DFT results

We ran HSE06 on monoclinic BaSrCuAsO [Cm] and found that its volume is 23.0 Å³/atom.

When rhombohedral Ta4C3P [R-3m] is calculated with TM, the volume is 12.2 Å³/atom.

When hexagonal HfFeAs [P-62m] is calculated with HSE06 (remark: not the ground state; doubtful), the volume is 16.1 Å³/atom.

We ran HISS+SOC on tetragonal YFeIrSi2 [I-4m2] and found that its volume is 15.4 Å³/atom.

We ran r2SCAN+rVV10 on tetragonal Ta4VW5 [P4/mmm] and found that its volume is 16.2 Å³/atom.

When monoclinic ordered Mg0.125Zn0.875O [Cm] ((100) biaxial strain, ε = +1.6%) is calculated with rigid-ion Morse (force field), the volume is 11.8 Å³/atom.

We ran r2SCAN+D3(BJ) on monoclinic C16H11BrO [P2_1/c] (at a pressure of 1.5 GPa) and found that its volume is 9.3 Å³/atom. Experiment gives C16H11BrO (P21/c) at ambient pressure a volume of 10.64 Å³/atom (153 K, diffraction).

When monoclinic ordered Mg0.5Hg0.5Se [C2/c] is calculated with PBEsol, the volume is 24.2 Å³/atom.

We ran r²SCAN on trigonal ordered MgS0.25Te0.75 [P3m1] and found that its volume is 30.7 Å³/atom.

When MgGeP2 [I-42d] (at 6 GPa) is calculated with OFR2, the volume is 20.2 Å³/atom.

We ran rVV10 on triclinic C7H3ClN2O2 [P-1] (at a pressure of 4.5 GPa) (remark: doubtful: the cell isn't fully relaxed) and found that its volume is 10.1 Å³/atom. When C7H3ClN2O2 (P-1) at ambient pressure is measured, the volume is 12.91 Å³/atom (294 K, diffraction).

When cubic NpFe2 [Fd-3m] is calculated with MS-B86bl (remark: doubtful), the volume is 13.9 Å³/atom. As measured, it has a volume of 15.19 Å³/atom (diffraction).